DFT results

| Compound | Space group | Case | Theory | Remark | Result | measured |
|---|---|---|---|---|---|---|
| monoclinic Ba2TiOF6 | Cc | +3% strain applied along the [010] axis | GGA-PBEsol | doubtful | effective mass of electrons 3.71 m_0 | - |
| monoclinic barium diazenide | C2/c | - | GGA-PBEsol | - | mean density of states in a window of roughly ±0.2 eV centred on EF 0.473 states/eV per atom | - |
| monoclinic CoNi3Ge2Si2 | Pm | +1.5% (001) biaxial strain | PBE+rVV10L | - | mean density of states in a window of roughly ±0.2 eV centred on EF 0.291 states/eV per atom | - |
| Ta2Nb3VN6 | P3m1 | P3m1 order with 5% unlike pairs | PET-OMat-S (machine-learned potential) | - | formation energy -1.1 eV/atom | - |
| trigonal ordered ZnS0.5Se0.5 | P3m1 | - | PBEsol+D3(BJ) | - | theoretical band gap 1.6 eV | - |
| wurtzite InAs | P63mc | +2% uniaxial strain along [1-100], other dimensions held | GGA-PBE | without LO-TO splitting | highest phonon wavenumber at q = 0 (without LO–TO splitting) 195 cm⁻¹ | InAs (P63mc): highest zone-centre phonon = 217.2 cm⁻¹ (nanostructure, 78 K, Raman scattering) |
| 15R-zinc(II) sulfide | - | - | GGA-PBEsol | without LO-TO splitting | highest phonon wavenumber at q = 0 (without LO–TO splitting) 338 cm⁻¹ | ZnS (F-43m): highest zone-centre phonon = 277.5 cm⁻¹ (16 K, Raman scattering) |
| monoclinic In5GaP2As4 | Cm | - | GGA-PBE | - | unit-cell parameter a 22.21 Å; b lattice parameter 4.264 Å; cell parameter along the c axis 7.405 Å; density ρ 5.051 g cm⁻³; mean nearest-neighbour distance 2.577 Å; β (conventional cell) 109.5 degrees | - |
| orthorhombic PbMoO3Se | Amm2 | - | GGA-PBE | - | mean density of states in a window of roughly ±0.2 eV centred on EF 0.245 states/eV per atom; highest spin magnetic moment among all atomic sites 0.000 μB | - |
| trigonal TaSi2C3 | P3m1 | - | SevenNet-0 (machine-learned potential) | - | lowest zone-centre optic mode frequency (negative when imaginary) 48.26 cm⁻¹ | - |
| trigonal ordered W0.75Mo0.25S1.5Se0.5 | P3m1 | +3% strain applied along the [11-20] axis | GFN1-xTB (tight binding) | - | hole effective mass (harmonic mean over directions) 0.678 m_0; strain energy 8.026 meV/atom; tension-positive uniaxial stress 4.718 GPa | - |
| trigonal Co3Ni4Cu | P3m1 | -2% (10-10) biaxial strain | GGA-PBEsol | - | cell parameter along the c axis 15.77 Å; density ρ 9.610 g cm⁻³; mean nearest-neighbour distance 2.399 Å; shortest Cu–neighbor distance in the first coordination shell 2.407 Å; d_max from Cu to its first coordination shell 2.487 Å; strain component in the direction normal to (10-10) 1.681 % | - |
| tetragonal lanthanum oxytelluride | I4/mmm | +2% (001) biaxial strain | GW (G0W0@PBEsol) | - | theoretical direct band gap 3.553 eV | - |
| orthorhombic ordered Hf0.5Ti0.5GeSi | F222 | -1% strain applied along the [100] axis | PET-OMat-S (machine-learned potential) | - | strain energy 1.162 meV/atom; tension-positive uniaxial stress -2.347 GPa | - |
| L12 MnNi3 | Pm-3m | - | GGA-PBEsol | - | unit-cell parameter a 3.505 Å; density ρ 8.911 g cm⁻³; mean nearest-neighbour distance 2.478 Å | a = 3.58 Å (cP4) |
| SnZnO2 | - | sheet | r²SCAN | - | theoretical band gap 1.4 eV | - |
| orthorhombic Ti2TaMoSi4 | Pmm2 | - | GGA-PBEsol | - | volume 15 Å³/atom | - |
| PbZnSSe | P3m1 | - | PBE+D3(BJ) | doubtful: the gap is so narrow that the bands may be inverted | effective mass of electrons 0.11 m_0 | - |
| cubic HgZn2Sn | F-43m | at 1 gigapascals | GGA-PBEsol | - | unit-cell parameter a 6.835 Å; density ρ 9.362 g cm⁻³; mean nearest-neighbour distance 2.960 Å; shortest Zn–neighbor distance in the first coordination shell 2.960 Å; d_max from Zn to its first coordination shell 2.960 Å; dilatation ΔV/V -1.555 % | - |
| VWS2Se2 | - | sheet, on the lattice of NbWS2Se2 | MS2 | - | mean density of states in a window of roughly ±0.2 eV centred on EF 0.473 states/eV per atom | - |
| CoCl2 | - | sheet, +2% uniaxial strain in its plane, at right angles to a shortest lattice vector, other dimensions held | GGA-PBE | - | highest spin magnetic moment among all atomic sites 2.470 μB; strain energy 1.173 meV/atom; σ2D (uniaxial, tensile positive) 0.721 N/m | - |
| hexagonal FePtNi2 | P-6m2 | +2.4% strain applied along the [1-100] axis | GGA-PBE | - | unit-cell parameter a 2.678 Å; cell parameter along the c axis 8.336 Å; density ρ 12.00 g cm⁻³; mean nearest-neighbour distance 2.509 Å; shortest Fe–neighbor distance in the first coordination shell 2.473 Å; d_max from Fe to its first coordination shell 2.678 Å | - |
| orthorhombic CdTiH3F3 | Pmmm | +2.4% strain applied along the [010] axis | rev-vdW-DF2 | - | magnetic moment per atom 0.0 μ_B/atom | - |
| triclinic ordered GeS0.25Se0.25Te0.5 | P1 | - | rev-vdW-DF2 | - | volume 25 Å³/atom | - |